Calculated properties

[PET-OMat-S (machine-learned potential)] potassium indium double tungstate (KInW2O8) (No. 164): volume = 19.1 Å³ per atom; vs experimental value: KInW2O8 (P-3c1): volume = 17.56 Å³/atom (diffraction)